Calculated properties

LiCaN (Pnma) by PBEsol (remark: without LO-TO splitting) → highest optical phonon frequency at Γ 626 cm⁻¹
CdZn3S2Se2 (R3m), ε_biax = +2.4% in the (11-20) plane by r²SCAN (remark: without LO-TO splitting) → highest optical phonon frequency at Γ 318 cm⁻¹
HfSiO4 (Cmmm) by PBEsol (remark: without LO-TO splitting) → highest optical phonon frequency at Γ 850 cm⁻¹; vs experiment: HfSiO4 (I41/amd): highest zone-centre phonon 1022 cm⁻¹ (powder, Raman spectroscopy)
SnO2 (P4_2/nmc) by PBEsol (remark: without LO-TO splitting) → highest optical phonon frequency at Γ 708 cm⁻¹; vs experiment: SnO2 (rutile, P42/mnm): highest zone-centre phonon 776 cm⁻¹ (single crystal, B2g, Raman)
MnGeO4 (Cmmm) by SevenNet-l3i5 (machine-learned potential) (remark: not the ground state; without LO-TO splitting) → highest optical phonon frequency at Γ 737 cm⁻¹
AlN, biaxially strained by -1.5% in the (0001) plane, cell otherwise fixed by PBE (remark: without LO-TO splitting) → highest optical phonon frequency at Γ 728 cm⁻¹; vs experiment: AlN (F-43m): highest zone-centre phonon 646 cm⁻¹ (film, infrared spectroscopic ellipsometry)
BAlPSb (P3m1) by PBE (remark: without LO-TO splitting) → highest optical phonon frequency at Γ 641 cm⁻¹
Ni3Pd (Fm-3m) by PET-OMat-S (machine-learned potential) (remark: without LO-TO splitting) → highest optical phonon frequency at Γ 229 cm⁻¹